Computed values

[revPBE] In6ZrBa (space group P4/mmm): formation energy = -0.23 eV per atom
[MACE-MPA-0 (machine-learned potential)] Ag3Ni (space group P4/mmm): lowest optical phonon at the zone centre (negative if imaginary) = 79.00 cm⁻¹
[PBE+D3(BJ)] ordered WS1.25Se0.75 (space group Cm), uniaxial strain ∥ [001]: +0.5%: longest distance from W to its first shell of neighbours = 2.533 Å, mean transverse strain = -0.083 %
[r²SCAN] TaAlO4 (space group P-4m2), at 8 GPa (remark: doubtful): hole mass (harmonic mean over directions) = 1.054 m_e
[AM05] Ni3Sn2Sb2 (space group C2/m), +0.75% shear strain between [010] and [100]: density of states within about 0.2 eV of the Fermi level = 0.433 states/eV per atom
[GGA-PBEsol] TiCrCN (space group Cm): density of states within about 0.4 eV of the Fermi level = 0.396 states/eV per atom, largest spin moment on one atom = 1.493 μB
[GGA-PBEsol] ordered SrS0.5Te0.5 (space group R-3m): theoretical band gap = 1.46 eV
[GGA-PBEsol] face-centered cubic Ni, FM ordering: density of states within about 0.4 eV of the Fermi level = 1.476 states/eV per atom, spin polarisation near the Fermi level = -71.05 %, largest spin moment on one atom = 0.708 μB [expt.: Ni (Fm-3m): ordered moment = 0.6 μB (for Ni, reduced to saturation at 0 K)]